DFT results

Q: What does SevenNet-0 (machine-learned potential) give for a 2D form of Sn3VS8 (ε_biax = +1.5% in plane)?
A: The elastic strain energy is 3.566 meV/atom and the average in-plane stress (tensile positive) is 0.967 N/m.

Task: estimate the PBE result for Al5N3As2 in I-4m2, no. 119.
Answer: ρ_calc 3.685 g/cm3, mean nearest-neighbor separation 2.100 Å, lattice parameter a 3.528 Å, lattice constant c 23.66 Å and average distance from the N site to its 4 nearest neighbors 1.986 Å

Q: What does PBEsol give for Ni2GeSi2 in I4/mmm?
A: The heat of formation is -0.17 eV/atom.

Q: What does r2SCAN give for NbTaO5 in Pmc21, no. 26 ((010) biaxial strain, ε = -1.5%) (remark: doubtful)?
A: The direction-averaged hole mass m_h (harmonic mean) is 3.840 m_e.

Q: What does PBE give for Pd3In2 in R-3m (on the lattice of Li3In2)?
A: The electronic DOS in a window of about ±0.2 eV centered on the Fermi energy is 0.439 states/eV per atom, the ħω_p (directional average) is 6.411 eV, the basal-plane Drude plasma energy ħω_p is 6.448 eV, the Drude plasma energy ħω_p along the c axis is 6.336 eV, the bulk resistivity × MFP, directional mean is 9.971 10⁻¹⁶ Ω m² and the ρλ figure of merit for basal-plane transport is 9.805 10⁻¹⁶ Ω m².

Q: What does PBEsol give for ZnCd3Te2Se2 in Pm, no. 6 (-2.25% biaxial (001) strain at constant perpendicular cell length)?
A: The mean nearest-neighbor separation is 2.549 Å, the d_min(Se–first shell) is 2.411 Å and the d_max from Se to its first coordination shell is 2.620 Å.

Task: estimate the rev-vdW-DF2 result for PbSiC2 in Pmm2, no. 25.
Answer: lattice parameter a 2.686 Å, b-axis length 3.145 Å, lattice constant c 7.474 Å, ρ_calc 6.821 g/cm3 and mean nearest-neighbor separation 1.902 Å

Q: What does PET-MAD-S 1.6 (machine-learned potential) give for cubic BiK3 (remark: without LO-TO splitting)?
A: The highest optical phonon frequency at Γ is 113 cm-1.

Q: What does PBEsol give for 4H-BaMnO3 in P63/mmc (-3% biaxial strain in the (11-20) plane) (remark: not the ground state)?
A: The out-of-plane strain normal to (11-20) is 2.099 %.

Q: What does PBEsol give for In4Ga2P3As3 in Cm (-0.5% biaxial strain in the (001) plane) (remark: doubtful: the gap is so narrow that the bands may be inverted)?
A: The electron effective mass is 0.02 m_e.

Task: estimate the PBE+D3(BJ) result for W3MoSe6Te2 in Pmm2 (+2% uniaxial strain along [001]) (remark: doubtful: the k-points may have missed a band edge, or a crossing of bands).
Answer: electron effective mass 0.63 m_e

As measured, LaVO4 (P21/c) has a volume of 13.90 Å³/atom (293 K, diffraction).
Q: What does PBEsol give for tetragonal LaVO4 in I41/amd?
A: The mean atomic volume is 14.9 Å3/atom.

Q: What does GFN1-xTB (tight binding) give for InGaN2 in P3m1 (+2% biaxial strain in the (0001) plane, other dimensions held)?
A: The elastic strain energy is 6.969 meV/atom and the mean in-plane stress (negative in compression) is 3.598 GPa.

Q: What does PBE+D3(BJ) give for SrBaF4 in P4/mmm, no. 123 ((100) biaxial strain, ε = -1%)?
A: The elastic strain energy is 1.083 meV/atom and the mean in-plane stress (negative in compression) is -1.017 GPa.

Q: What does r2SCAN+D4 give for GaInCu2O4 in P-6m2, no. 187?
A: The softest optical mode frequency at q = 0 (negative if unstable) is 27.24 cm-1.

Q: What does PBE give for MoCrO6 in Amm2, no. 38 (at 6 GPa) (remark: doubtful)?
A: The mean atomic volume is 13.3 Å3/atom.

Q: What does r2SCAN give for V2ZnO6 in C2, no. 5?
A: The direction-averaged hole mass m_h (harmonic mean) is 2.479 m_e.

Q: What does r2SCAN+SOC give for InAlNSb in P3m1 (+2% uniaxial strain along [0001])?
A: The electronic DOS in a window of about ±0.2 eV centered on the Fermi energy is 0.185 states/eV per atom and the applied uniaxial stress (σ > 0 for tension) is 2.559 GPa.

Q: What does PBEsol give for SbAlPAs in P3m1, no. 156?
A: The ρ_calc is 3.950 g/cm3, the mean nearest-neighbor separation is 2.486 Å, the lattice parameter a is 3.879 Å, the lattice constant c is 8.215 Å and the average distance from the Sb site to its 4 nearest neighbors is 2.896 Å.

Task: estimate the LDA result for a 2D form of SbI3.
Answer: EA 4.08 eV

Q: What does SCAN give for AlScLa2O6 in R-3, no. 148 ((0001) biaxial strain, ε = +1.6%)?
A: The direction-averaged hole mass m_h (harmonic mean) is 1.034 m_e, the elastic strain energy is 7.265 meV/atom and the mean in-plane stress (negative in compression) is 6.213 GPa.

Q: What does MACE-MPA-0 (machine-learned potential) give for Al6Co7Ti4 in Im-3m, no. 229?
A: The longitudinal wave speed c_L in a polycrystal is 6.448 km s⁻¹, the v_t (polycrystal) is 3.171 km s⁻¹ and the Debye temperature Θ_D from the average sound velocity is 445.7 K.

Q: What does r2SCAN give for VWO4 in P21/c, no. 14 (ferromagnetic order) (remark: doubtful: it includes the strain energy of another functional's geometry)?
A: The heat of formation is -2.40 eV/atom.

Task: estimate the PBEsol result for Pb2ZrHfO6 in Fm-3m (on the lattice of Pb2ZrTiO6).
Answer: direction-averaged hole mass m_h (harmonic mean) 0.417 m_e